According to HSE06, monoclinic Sn2GeSi2 in C2/m (remark: doubtful) has a calculated band-gap energy of 0.31 eV.
At the r2SCAN level, a neutral nitrogen monovacancy (VN) (next to 3 Hf and 3 Mo) in hexagonal HfMoN2 in P-6m2 (supercell of 32 atoms) shows a mean radial displacement of the defect's first coordination shell (positive outward) of -0.118 Å and a largest displacement magnitude among host-lattice atoms of 0.200 Å.
At the HSE06 level, Rb substituting for Ba in BaGd2PdO5 in P4/mbm (1 in 4) shows a calculated widest band gap in the vicinity of the Fermi level of 3.749 eV, a calculated electronic gap between occupied and empty levels of 0.000 eV, a total spin magnetic moment of the cell of 55 μ_B and a largest on-site spin moment of 6.848 μ_B.
At the r2SCAN+SOC level, a neutral aluminum monovacancy (VAl) in trigonal Y3NiCu2Al3 in P31m (relative to the pure elements, supercell of 27 atoms) (remark: doubtful: it includes the strain energy of another functional's geometry) shows an energy of formation of 2.31 eV.
According to PBEsol, a gallium substitutional on iron (GaFe) in orthorhombic Na2FeSe2 in Ibam (1/6 substitution) (remark: not the ground state) has a total spin magnetic moment of the cell of 19 μ_B and a largest on-site spin moment of 3.135 μ_B.
At the LDA level, Cl substituting for S (site 2 of 3) in W2S3Se in P1 (1 in 18) (remark: doubtful: it includes the strain energy of another functional's geometry) shows a substitution energy of 1.31 eV.
According to PBEsol, tetragonal Cd4ZrSc3Bi4 in I-42m has a V/N of 24.9 Å3/atom.
According to r2SCAN+rVV10, a nickel substitutional on tin (NiSn) in cubic niobium-tin (1/8 substitution) has a D(E) averaged from about 0.4 eV below to about 0.4 eV above EF of 1.095 states/eV per atom.
According to WC, the (101) surface of La4RhPd in P4/mcc (9.5 Å film) (remark: doubtful: it includes the strain energy of another functional's geometry) has a surface energy γ of 1.03 J/m².
According to rev-vdW-DF2, Ga substituting for Si (site 2 of 2) in ScSi2NbO8 in I-4 (1 in 4) (remark: doubtful: it includes the strain energy of another functional's geometry) has a substitution energy of 4.37 eV.
At the AM05 level, the (110) surface of CuBiSF2 in Cmcm (7.3 Å film) (remark: doubtful: it includes the strain energy of another functional's geometry) shows a surface energy γ of 0.34 J/m².
According to SG4, orthorhombic PtZn in Pmmn has a V/N of 14.3 Å3/atom. In experiments on PtZn (P4/mmm), the volume is 14.40 Å³/atom (diffraction).